DFT results

r²SCAN gives the (11-20) surface of MgGeN2 in R3m (8.0 Å film) an electron affinity of 4.1 eV.

GGA-PBE predicts that the (110) surface of cubic SrF2 in Fm-3m (14.3 Å film) has an electron affinity of 0.9 eV.

HSEsol predicts that a germanium(II) sulfide(112̄0) slab in R3m, no. 160 (7.5 Å film) has an electron affinity of 3.9 eV. In experiments on GeS (Pnma), the electron affinity is 4.11 eV (photoemission ionisation energy minus band gap).

PBE+D3(BJ) predicts that an AlGaSb₂(010) slab in Pmc2₁, no. 26 (22.7 Å film) has an electron affinity of 3.8 eV.

HSE06@PBE predicts that a calcium nitride chloride(112̄0) slab in P3̄m1, no. 164 (3.6 Å film) has an electron affinity of 1.7 eV.

optB88-vdW gives an anatase-type zirconium(IV) oxide(001) slab in I4₁/amd, no. 141 (13.3 Å film) an electron affinity of 2.9 eV. Measurements on ZrO2 (phase not stated) find an electron affinity of 2.5 eV.

GGA-PBE predicts that a M'-yttrium orthotantalate(010) slab (5.5 Å film) has an electron affinity of 2.9 eV.

GGA-PBE gives the (110) surface of chalcopyrite InGaP2 in I-42d (4.0 Å film) an electron affinity of 3.7 eV.

LAK predicts that an Al₄GeO₈(001) slab in C2/m, no. 12 (22.8 Å film) has an electron affinity of 3.9 eV.

HSE06@PBE gives a 2D slab of Mo₃WS₈ in Cm, no. 8 (1 layer) an electron affinity of 3.8 eV.

DFT-LDA gives a sheet of 1T-Sc2CCl2 in P-3m1 (2 layers) an electron affinity of 5.4 eV.

DFT-LDA predicts that an AlGa₂As₃(100) slab in Imm2, no. 44 (8.0 Å film) has an electron affinity of 4.3 eV.

HSE gives a SnTiS₄(110) slab in Imma, no. 74 (5.1 Å film) an electron affinity of 4.9 eV.

GGA-PBEsol predicts that an In₂CuPS₂(100) slab in I4̄m2, no. 119 (8.0 Å film) has an electron affinity of 4.5 eV.

DFT-LDA predicts that a GaAlAs₂(100) slab in P4̄m2, no. 115 (10.2 Å film) has an electron affinity of 4.4 eV.

GGA-PBEsol predicts that a rhombohedral perovskite AlBiO₃(112̄0) slab (10.7 Å film) has an electron affinity of 3.7 eV.